First-principles data

t-platinum dibismuthide by LDA → cell volume per atom 25.0 A^3/atom; vs lab value: PtBi2 (Pa-3): volume = 25.09 Å³/atom (diffraction)
α-quartz SiO2 (P3121), +2% biaxial strain in the (0001) plane, other dimensions held by r2SCAN → calculated direct band gap 6.406 eV; vs lab value: unstrained SiO2 (P42/mnm): optical gap = 8.75 eV (single crystal, 290 K, optical absorption threshold)